r²SCAN+D3(BJ) gives HfZrTaSe6 (space group Cm) a mean bond length at the Se site for 3-fold coordination of 2.648 angstrom.
HSEsol gives Cu2CdGeSSe3 (space group Cm) a calculated energy band gap of 0.99 eV.
PET-OMat-S (machine-learned potential) gives the (001) surface of KMnF3 (space group P21/m) (8.8 Å thick) (remark: not the ground state) an E_surf of 0.45 J m-2.
HSE06 gives substitutional Li on the Cu site (Li_Cu) in CuFeCoGe2 (space group P2/c) (substituted fraction x = 1/6) a DOS near EF (about ±0.4 eV) of 0.281 states/eV per atom.
HSE06 gives the (010) surface of ScIn4N5 (space group Cm) (3.5 Å thick) an ionization potential (IP) of 5.23 eV.
SG4 gives Sc3Pt2Ag3 (space group P-62m) a DOS near EF (about ±0.2 eV) of 0.689 states/eV per atom.
AM05 gives V2Mo2Si7Ge (space group Cm) (remark: doubtful: it includes the strain energy of another functional's geometry) a heat of formation of -0.57 eV/atom.
revM11 gives substitutional Fe on the Bi site (Fe_Bi) (7-fold site) in BiNbO4 (space group P-1) (substituted fraction x = 1/4) a calculated largest energy gap near the Fermi level of 8.813 eV, a calculated ε(lowest unoccupied) − ε(highest occupied) of 8.813 eV, a net magnetic moment of the simulation cell (spin only) of 5 Bohr magnetons and a largest local spin magnetic moment μ_spin of 4.233 Bohr magnetons. Experiment gives undoped BiNbO4 (P-1) a band gap of 3.36 eV (powder, diffuse reflectance).
r²SCAN predicts that a neutral Hg monovacancy (V_Hg) in Be2HgZnS4 (space group Cm) (32-atom simulation cell) has a mean radial shift ⟨Δr⟩ of the defect's first neighbours (negative if inward) of -0.250 angstrom and a maximum displacement of a host atom from its unrelaxed position of 0.388 angstrom.
PBEsol gives Hg2ZnCd3S2Se4 (space group P1) (remark: doubtful: it relaxed to a cell whose proportions differ from the given one's by over 8%) a V/N of 26.1 A^3/atom.
optB86b-vdW gives Al4ZrSiO10 (space group Amm2) (remark: doubtful: it includes the strain energy of another functional's geometry) a heat of formation of -3.18 eV/atom.
r²SCAN+rVV10+SOC gives a neutral B interstitial defect (B_i) in Mo2RhPt (space group P4/mmm) (32-atom simulation cell) a DOS near EF (about ±0.4 eV) of 0.679 states/eV per atom.